Calculated properties

Crystal; Space group; Case; Theory; Remark; Result; experiment
TaZr3Co4; Pmmm; -; BEEF-vdW; -; "density of states N(E) averaged over approximately E_F ± 0.2 eV 1.033 states/eV per atom; spin polarisation near the Fermi level 9.84 %; largest on-site spin moment 1.042 Bohr magnetons"; -
Zr2S3Se; Fmm2, #42; 12 GPa; OFR2; -; density of states N(E) averaged over approximately E_F ± 0.2 eV 0.431 states/eV per atom; -
NbWMoS6; P3m1, #156; uniaxially strained by -1.5% along [11-20]; r2SCAN meta-GGA; -; density of states N(E) averaged over approximately E_F ± 0.2 eV 0.285 states/eV per atom; -
Sr2NiCuP2; P-6m2, #187; -; DFT (PBEsol); -; "density of states N(E) averaged over approximately E_F ± 0.2 eV 0.386 states/eV per atom; G_H 48.01 GPa; polycrystalline Young's modulus (Hill) 120.2 GPa; second-order elastic constant C11 168.1 GPa; second-order elastic constant C12 62.91 GPa; second-order elastic constant C13 40.30 GPa"; -
PtPdGe2; Pmn21, #31; -0.75% biaxial strain parallel to (001); r2SCAN meta-GGA; -; "density of states N(E) averaged over approximately E_F ± 0.2 eV 0.253 states/eV per atom; total energy per atom referenced to zero strain 1.309 meV per atom; average in-plane stress (tensile positive) -1.638 GPa"; -
WNi4Al3; I4/mmm, #139; uniaxially strained by +1% along [001]; r²SCAN+rVV10; -; "density of states N(E) averaged over approximately E_F ± 0.2 eV 0.517 states/eV per atom; total energy per atom referenced to zero strain 0.545 meV per atom; uniaxial stress (tension positive) 1.376 GPa"; -
Nb3MoC4; I4/mmm; -; HSE06 hybrid DFT; -; "density of states N(E) averaged over approximately E_F ± 0.2 eV 0.343 states/eV per atom; G_H 217.2 GPa; polycrystalline Young's modulus (Hill) 537.2 GPa; second-order elastic constant C11 690.2 GPa; second-order elastic constant C12 185.8 GPa; second-order elastic constant C13 146.1 GPa"; -
Sc2PdSb3; P-4m2, #115; -; DFT (PBEsol); doubtful; density of states N(E) averaged over approximately E_F ± 0.2 eV 0.645 states/eV per atom; -
Ce2Ir3PdSi4; P-4m2; -; DFT (PBEsol); -; "density of states N(E) averaged over approximately E_F ± 0.2 eV 1.048 states/eV per atom; spin polarisation near the Fermi level 11.70 %; G_H 58.48 GPa; polycrystalline Young's modulus (Hill) 158.0 GPa; second-order elastic constant C11 245.5 GPa; second-order elastic constant C12 117.5 GPa"; -
L12 Mn3Ge; -; +1.6% biaxial strain parallel to (111); PBEsol+SOC; -; "density of states N(E) averaged over approximately E_F ± 0.2 eV 1.198 states/eV per atom; largest on-site spin moment 2.414 Bohr magnetons; maximum absolute local orbital moment 0.014 Bohr magnetons"; unstrained Mn3Ge (Pm-3m): ordered moment 0.87 μB (powder, for Mn, saturation magnetisation per Mn)
Cr5Cu; P4/mmm, #123; -; r²SCAN+rVV10; -; density of states N(E) averaged over approximately E_F ± 0.2 eV 0.920 states/eV per atom; -
Ga2Se2Te; R3m, #160; -; r²SCAN+rVV10; -; density of states N(E) averaged over approximately E_F ± 0.2 eV 0.252 states/eV per atom; -
Hf6ZnBi2; P-62m; -; SCAN; -; density of states N(E) averaged over approximately E_F ± 0.2 eV 0.428 states/eV per atom; -
CuAg7; Fm-3m, #225; +1% biaxial strain parallel to (100); r2SCAN meta-GGA; -; "density of states N(E) averaged over approximately E_F ± 0.2 eV 0.264 states/eV per atom; total energy per atom referenced to zero strain 1.780 meV per atom; average in-plane stress (tensile positive) 1.743 GPa"; -
3R-TaS2; R3m; +1% uniaxial strain along [1-100], other dimensions held; rev-vdW-DF2; -; "density of states N(E) averaged over approximately E_F ± 0.2 eV 0.792 states/eV per atom; average v_F 2.568 10⁵ m/s; total energy per atom referenced to zero strain 1.112 meV per atom; uniaxial stress (tension positive) 1.937 GPa"; -
Ir2Cu5; R-3m, #166; -; r2SCAN meta-GGA; -; density of states N(E) averaged over approximately E_F ± 0.2 eV 0.528 states/eV per atom; -